First-principles data

[HSE12s] Nb8Ir [No. 69], neutral niobium-on-iridium antisite, calculated in a cell of 36 atoms: density of states within about 0.4 eV of the Fermi level = 0.887 states/eV per atom
[rMS-RPBEl] Ti4Si3Ge [P2/m]: density of states within about 0.4 eV of the Fermi level = 0.546 states/eV per atom
[OFR2] Sc4Ru3Pd [No. 123], neutral ruthenium vacancy (site 2 of 3), calculated in a cell of 32 atoms: density of states within about 0.4 eV of the Fermi level = 0.509 states/eV per atom
[HSE06 hybrid DFT] Ti2MnSe6 [No. 12], vanadium-for-titanium substitution, sublattice concentration 1/6: density of states within about 0.4 eV of the Fermi level = 0.157 states/eV per atom, spin polarisation near the Fermi level = 47.59 %, net spin moment of the cell = 10.37 μB, largest spin moment on one atom = 3.641 μB
[mBEEF] Ca4GaP [No. 123], aluminum-for-gallium substitution, 25% Al-doped: density of states within about 0.4 eV of the Fermi level = 0.379 states/eV per atom
[HSE06 hybrid DFT] Ba2Au3Ga4Ge [No. 115], neutral gold vacancy (4-fold site), calculated in a cell of 30 atoms: density of states within about 0.4 eV of the Fermi level = 0.394 states/eV per atom
[MGGAC] Fe2TlSnO6 [No. 146]: density of states within about 0.4 eV of the Fermi level = 0.456 states/eV per atom, spin polarisation near the Fermi level = -26.12 %, largest spin moment on one atom = 4.057 μB
[DFT (PBEsol)] Nb5As4 [I4/m], W substituting for Nb (12-fold site), 1 in 15: density of states within about 0.4 eV of the Fermi level = 0.405 states/eV per atom
[HSE12s] Mg14MnBi [No. 187], calcium-for-magnesium substitution (next to 2 Bi and 10 Mg), sublattice concentration 1/42: density of states within about 0.4 eV of the Fermi level = 0.388 states/eV per atom, spin polarisation near the Fermi level = -8.51 %, net spin moment of the cell = 14.03 μB, largest spin moment on one atom = 4.787 μB
[r2SCAN meta-GGA] Ta5Nb3C8 [No. 166], hafnium-for-niobium substitution (site 2 of 2), 11.1% Hf-doped: density of states within about 0.4 eV of the Fermi level = 0.312 states/eV per atom
[DFT (PBEsol)] Sc2Mn3Zn2Cd2 [Fmm2]: density of states within about 0.4 eV of the Fermi level = 0.787 states/eV per atom, energy of mixing from Sc2Mn3Zn4 and Sc2Mn3Cd4 in the Fmmm structure = 1.187 meV/atom
[r²SCAN+SOC] Ti5NbAl2C4 [P-3m1], Pb substituting for Al, 16.7% Pb: density of states within about 0.4 eV of the Fermi level = 0.316 states/eV per atom
[DFT (PBEsol)] kotulskite (PdTe) [P63/mmc], P substituting for Te, 1 in 16: density of states within about 0.4 eV of the Fermi level = 0.490 states/eV per atom
[r²SCAN+D3(BJ)] Mo2GaC [No. 160]: density of states within about 0.4 eV of the Fermi level = 0.513 states/eV per atom
[r2SCAN meta-GGA] Sc6NiZn5 [Cmmm]: density of states within about 0.4 eV of the Fermi level = 0.680 states/eV per atom
[DFT-LDA] Nb2Si3C5 [No. 156], germanium-for-carbon substitution (site 3 of 5), sublattice concentration 1/20: density of states within about 0.4 eV of the Fermi level = 0.342 states/eV per atom
[SCAN+rVV10] NiAs-type AlAs [No. 194], beryllium-for-aluminum substitution, sublattice concentration 1/18: density of states within about 0.4 eV of the Fermi level = 0.240 states/eV per atom
[r²SCAN+SOC] Ag3AsO4 [No. 218], titanium-for-arsenic substitution, sublattice concentration 1/4: density of states within about 0.4 eV of the Fermi level = 0.392 states/eV per atom
[optB86b-vdW] Sc2C [No. 164], hafnium-for-scandium substitution, sublattice concentration 1/18: density of states within about 0.4 eV of the Fermi level = 0.852 states/eV per atom
[DFT (PBEsol)] Ca2Ir2GaSi [No. 99], yttrium-for-calcium substitution (8-fold site), sublattice concentration 1/8: density of states within about 0.4 eV of the Fermi level = 0.455 states/eV per atom
[r2SCAN meta-GGA] Ti2CSn [No. 12]: density of states within about 0.4 eV of the Fermi level = 0.607 states/eV per atom, shear modulus (Hill average) = 70.87 GPa, Young's modulus (Hill average) = 181.6 GPa, Poisson's ratio (Hill average) = 0.281, longitudinal speed of sound in a polycrystal = 6.111 km/s, transverse speed of sound in a polycrystal = 3.372 km/s [experiment: Ti2CSn (P63/mmc): shear modulus 83.9 GPa, Young's modulus 207.4 GPa, Poisson's ratio 0.24]
[BEEF-vdW] LaNiO3 [No. 74], magnesium-for-nickel substitution, sublattice concentration 1/8: density of states within about 0.4 eV of the Fermi level = 0.241 states/eV per atom, spin polarisation near the Fermi level = -12.77 %
[HSE06 hybrid DFT] ScPtGa [No. 157], mercury-for-gallium substitution, sublattice concentration 1/9: density of states within about 0.4 eV of the Fermi level = 0.471 states/eV per atom
[DFT (PBEsol)] CaRuPb2O6 [No. 14], neutral lead vacancy, calculated in a cell of 40 atoms: density of states within about 0.4 eV of the Fermi level = 0.366 states/eV per atom, spin polarisation near the Fermi level = 23.87 %, net spin moment of the cell = 5.364 μB, largest spin moment on one atom = 0.838 μB